First-principles data

Calculations on FeBr3 [R-3] (+2.4% biaxial strain parallel to (0001)) with DFT (LDA) yield a largest single-site spin moment (m_max) of 3.691 μB, a strain energy per atom of 5.257 meV per atom and a ⟨σ_∥⟩ (tension positive) of 1.349 GPa. Experiment gives unstrained FeBr3 (R-3) an ordered moment of 4.9 μB (single crystal, for Fe, 4.8 K, single-crystal neutron diffraction).

With DFT (r2SCAN), we obtain for CoCr2O4 [F-43m] (under biaxial strain of -2.25% in the (111) plane, other dimensions fixed) a largest single-site spin moment (m_max) of 2.877 μB, a strain energy per atom of 17.07 meV per atom and a ⟨σ_∥⟩ (tension positive) of -11.82 GPa.

Calculations on La3Co5ZrO14 [P1] with DFT (r2SCAN) yield a largest single-site spin moment (m_max) of 2.940 μB.

Calculations on Sc2Os3Co2B4 [Pbam] with DFT-PBE yield a largest single-site spin moment (m_max) of 0.000 μB.